## 2H-WSSe, nanosheet, 1 layer
HSE06 results
calculated Eg^dir: 2.185 eV
experiment: WSSe (alloy, P63/mmc): optical gap = 1.77 eV (1 layer, micro-photoluminescence peak)